Computed values

- Mg2YRu2 in I4/mmm: DFT (PBEsol) formation enthalpy 0.15 eV/atom
- iridium monosilicide (IrSi) in P4/nmm: MS2 V/N 13.7 Å3/atom; vs experiment: IrSi (Pnma): volume 13.99 Å³/atom (diffraction)
- SrCaRu4P4 in Cmmm: DFT (LDA) formation enthalpy -0.97 eV/atom
- SrCa3N2F2 in R-3m: r2SCAN+D3(BJ)-ATM (remark: doubtful: it includes the strain energy of another functional's geometry) formation enthalpy -2.24 eV/atom